Within HISS, ScInAl2O6 (space group P-3m1, No. 164) is found to have a calculated Eg of 5.9 eV.

Ga2AlBN4 (space group P-42m, No. 111) (+1.5% biaxial strain in (001), no Poisson relaxation) was studied in DFT-PBEsol, where its energy relative to the unstrained structure equals 6.529 meV atom⁻¹ and its direction-averaged in-plane stress σip (positive for tension) equals 7.293 GPa.

Within RPA@r2SCAN, Pt4GeSi (space group P4/mmm, No. 123) (remark: doubtful: it includes the strain energy of another functional's geometry) is found to have an E_f of -0.5 eV atom⁻¹.

Within OFR2, CaCdCu4O6 (space group Pmm2, No. 25) (-1.5% (100) biaxial strain) is found to have an electronic DOS in a window of about ±0.4 eV centered on the Fermi energy of 0.286 states/eV per atom.

Within r2SCAN+D3(BJ), NbP2 (space group C2/m) (-1% biaxial strain in the (001) plane) is found to have a calculated Eg of 0.0 eV.

ScHgZnAl (space group F-43m, No. 216) (in the unit cell of ScAgZnAl) was studied in DFT-PBEsol, where its softest optical mode frequency at q = 0 (negative if unstable) equals 126.1 cm-1.

Within r2SCANh, InAl3Sb2As2 (space group Cm, No. 8) is found to have a calculated Eg of 0.8 eV.

Within rVV10, 1T-MnO2 (remark: without LO-TO splitting) is found to have a maximum zone-center phonon frequency (no LO-TO splitting) of 568 cm-1. Measurements on MnO2 (lambda, delithiated spinel, Fd-3m) find a highest zone-centre phonon of 640 cm⁻¹ (powder, ex situ Raman mapping).

WMoS3Se (space group P3m1, No. 156) was studied in r2SCAN+D3(BJ), where its softest optical mode frequency at q = 0 (negative if unstable) equals 28.81 cm-1.

C2ClNO (space group P-1, No. 2) was studied in vdW-DF-cx (remark: without LO-TO splitting), where its maximum zone-center phonon frequency (no LO-TO splitting) equals 2212 cm-1.

Within hybrid DFT (HSE06), NaLiSn2I6 (space group R3) is found to have a calculated Eg of 2.5 eV.

Within hybrid DFT (HSE06), PbGe13 (space group I-4m2) (remark: doubtful: it includes the strain energy of another functional's geometry) is found to have an E_f of 0.1 eV atom⁻¹.

Within rev-vdW-DF2, PdCuAl2 (space group P4/mmm, No. 123) is found to have a softest optical mode frequency at q = 0 (negative if unstable) of 73.86 cm-1.

MgRuO4 (space group Pnc2, No. 30) (-0.8% (001) biaxial strain) was studied in SevenNet-0 (machine-learned potential), where its average volume per atom equals 11 Å^3/atom.

GaAsO3 (space group R3m, No. 160) was studied in AFQMC, where its E_coh equals 4.454 eV atom⁻¹.

Within hybrid DFT (HSE06), sphalerite (ZnS) (-0.5% (111) biaxial strain) is found to have a calculated Eg of 3.4 eV. In the lab, unstrained ZnS (zincblende, F-43m) shows a band gap of 3.66 eV (300 K).